Computed values

| formula | space group | case | theory | calculated VBM–CBM gap [eV] | lab value |
|---|---|---|---|---|---|
| MnFe₂Al₃ | P4/mmm, tetragonal | - | DFT-HSE06 | 0.0 | - |
| W₂Fe₃Si (101̄0) | P6₃/mmc, hexagonal | 8.1 Å film | DFT-HSE06 | 0.0 | - |
| Li₄BaBiSb | P2/m, monoclinic | - | r2SCAN0 | 1.8 | - |
| InGa₂As₂Sb (100) | Imm2, orthorhombic | 8.4 Å film | HSE03 | 1.3 | - |
| NbPtGe (112̄0) | P6̄m2, hexagonal | 12.9 Å film | DFT-PBEsol | 0.0 | bulk NbPtGe (Pnma): band gap 0 eV (metallic, no gap) |
| TaNbSn | I4mm | - | HISS+SOC | 0.0 | - |
| VIrAl2 | Fm-3m | - | PBEsol+DMFT | 0.0 | - |
| YbCeSe₃ (110) | Cmcm, orthorhombic | 3.8 Å film | DFT-HSE06 | 0.8 | - |